Simulation summary

DFT (PBE) predicts that MgCl2 [P4_2/mnm, tetragonal] (biaxial ε∥ = +1%, (001) plane) has a low-frequency dielectric constant of 10.
r2SCAN meta-GGA predicts that face-centered cubic Ta has a volume of 19 Å3/atom. When Ta (P-421m) is measured, the volume is 18.44 Å³/atom (295 K, diffraction).
r2SCAN meta-GGA gives SnGeSi2O8 [Pm, monoclinic] (biaxial ε∥ = -0.75%, (100) plane) an elastic strain energy of 1.600 meV atom⁻¹ and a ⟨σ∥⟩ (tension positive) of -3.430 GPa.
DFT (PBE) gives ordered Ge0.7Si0.3 [R3m, rhombohedral] (under uniaxial strain of +4.5% in the [0001] direction) an elastic strain energy of 19.25 meV atom⁻¹ and a uniaxial stress σ (positive in tension) of 5.689 GPa.
PBE+D4 gives In2O3 [Fdd2, orthorhombic] an electron effective mass of 0.15 mₑ. As measured, In2O3 (cubic, Ia-3) has an electron mass of 0.3 m_e.
PET-OMat-S (machine-learned potential) gives AgCrTe2 [P-3m1, trigonal] an elastic stiffness c44 of 11.54 GPa, a Voigt-Reuss-Hill Poisson ratio ν_VRH of 0.382, an aggregate compressional wave velocity VP of 3.276 km/s, an isotropic aggregate VS of 1.434 km/s and an elastic Debye temperature θD of 167.0 K.
DFT (PBE) predicts that RbCuO [I4/mmm, tetragonal] (initial structure: I4/m) (remark: doubtful: it includes the strain energy of another functional's geometry) has a relative energy vs. the I4/mmm polymorph of -0.02 meV atom⁻¹.
DFT (PBE) gives NbNO [I4_1md, tetragonal] (at 4 GPa) a low-frequency dielectric constant of 67.
r2SCAN meta-GGA predicts that ordered Si0.5Ge0.5 [P6_3/mmc, hexagonal] has a DOS within ~0.2 eV of EF of 0.337 states/eV per atom and a Fermi-surface average of vF of 11.78 10⁵ m/s.
PET-MAD-S 1.6+D3(BJ) (machine-learned potential) predicts that Sn3S5Se [P3m1] (+0.75% biaxial strain in the (0001) plane) has a volume of 24 Å3/atom.
DFT (PBE) gives Ni2Al5 [I4/mmm, tetragonal] (under uniaxial strain of -1.2% in the [110] direction) (remark: doubtful) an elastic strain energy of 0.775 meV atom⁻¹.
DFT (PBEsol) predicts that cubic perovskite BaNbO3 [Pm-3m, cubic] has an isotropic aggregate VS of 3.750 km/s and an elastic Debye temperature θD of 522.5 K.
revPBE predicts that Li4AgAlSn2 [C2/m, monoclinic] has a volume of 20 Å3/atom.
MS2 predicts that CuInS2 [P3m1, trigonal] (remark: doubtful: it includes the strain energy of another functional's geometry) has a formation enthalpy of -0.4 eV per atom. In experiments on CuInS2 (I-42d), the formation enthalpy is -221.7 kJ/mol.
DFT (PBEsol) predicts that CaZn2P2 [P-3m1, trigonal] (biaxial ε∥ = +0.75%, (11-20) plane) has a strain along the (11-20) plane normal of -0.357 %.
rigid-ion Morse (force field) predicts that ZrSn2GeO8 [I-4] has a volume of 11 Å3/atom.